Simulation summary

Y2ScInN4 (space group I4/mmm) | DD-RSH-CAM | calculated direct band gap 1.475 eV
CdRh₂Zn (space group No. 225) | DFT-LDA | electronic density of states near the Fermi level (within about 0.2 eV) 0.864 states/eV per atom
SrNi₃ (space group No. 166) | AM05+U+SOC | electronic density of states near the Fermi level (within about 0.2 eV) 0.993 states/eV per atom
AlNbO4 (space group Cmmm), +1% biaxial strain in the (100) plane | GGA-PBEsol | V/N 10.5 Å^3/atom
ScAs₃Se₄Te₂ (space group No. 8) | rVV10 | E_f -0.41 eV/atom
TiNbGe₂Si₂ (space group No. 5) | HSEsol | calculated band gap 0.00 eV
Mg2Cd4Se3STe2 (space group P1) | PET-OMAD-S (machine-learned potential) | bulk modulus K 46 GPa
AgCd2AlS4 (space group I-42m) | PET-MAD-S 1.6 (machine-learned potential) | bulk modulus K 62 GPa
HfPdCuSi2 (space group I-4m2) | r²SCAN (remark: without LO-TO splitting) | highest Γ-point phonon frequency 545 cm⁻¹
caesium telluride (Cs₂Te) (space group No. 225) | r²SCAN+D3(BJ) | calculated direct band gap 2.661 eV [experiment: Cs2Te (Pnma): band gap 3.3 eV]
NaCuC₂ (space group No. 123), (110) biaxial strain, ε = -2% | r²SCAN | lattice constant a 3.702 Å | c 4.815 Å | ρ_calc 2.783 g/cm^3 | mean NN distance 1.729 Å | shortest center-to-vertex distance in the C coordination polyhedron 1.236 Å | distance from C to its farthest first-shell neighbor 1.236 Å [experiment: unstrained NaCuC2 (P4/mmm): a = 3.766 Å (X-ray powder diffraction)]
VNiSi (space group No. 194) | GGA-PBEsol | frequency of the lowest Γ-point optical mode (negative values denote imaginary frequencies) 30.39 cm⁻¹
MgHg₅ZnTe₇ (space group No. 160) | GGA-PBEsol | calculated band gap 0.00 eV
Zn₂Sn₂Bi₂PAs (space group No. 1) | PET-MAD-S 1.6 (machine-learned potential) | transverse wave speed c_T in a polycrystalline solid 1.992 km/s | elastic-constant Debye temperature T_D 215.6 K
HgCd3S2Te2 (space group P3m1) | MACE-MPA-0 (machine-learned potential) (remark: without LO-TO splitting) | highest Γ-point phonon frequency 246 cm⁻¹
3R-molybdenum disulphide (space group No. 160), uniaxial [11̄00] strain of -2% | DFT-LDA | V/N 16.7 Å^3/atom [experiment: unstrained MoS2 (R3m): volume 17.61 Å³/atom (diffraction)]
Hf₂TiRu₃Fe₃Ge₃ (space group No. 44) | r²SCAN | directionally averaged hole effective mass (harmonic mean) 0.203 m₀ | highest phonon frequency at q = 0 for the cell used in the calculation 293.4 cm⁻¹ | ΔH_mix relative to TiRuFeGe (F4̄3m) and HfRuFeGe (F4̄3m) 6.208 meV/atom
CaNbP (space group P4/nmm) | r²SCAN | electronic density of states near the Fermi level (within about 0.2 eV) 0.741 states/eV per atom | directionally averaged bare plasma frequency 3.242 eV | bare in-plane plasma frequency ω_p,ab 3.595 eV | Drude ħω_p (c-axis component) 2.385 eV | direction-averaged resistivity scaling figure of merit (ρ_0λ) 18.38 10⁻¹⁶ Ω m² | ρλ perpendicular to the c-axis 16.24 10⁻¹⁶ Ω m²
Hf4Al2CF (space group P-3m1) | MS-PBEl | V/N 16.7 Å^3/atom
MgZr₃O (space group No. 221) | BEEF-vdW | V/N 18.6 Å^3/atom
InGeTe (space group No. 166) | rVV10 | V/N 32.7 Å^3/atom
wurtzite boron phosphide (space group No. 186) | GGA-PBEsol | E − E_ZB 9.72 meV/atom
Al₂AsSb (space group No. 25) | GGA-PBEsol | frequency of the lowest Γ-point optical mode (negative values denote imaginary frequencies) 50.79 cm⁻¹
Pd₂Au₈InSn (space group No. 2) | GGA-PBEsol | bulk modulus K 155 GPa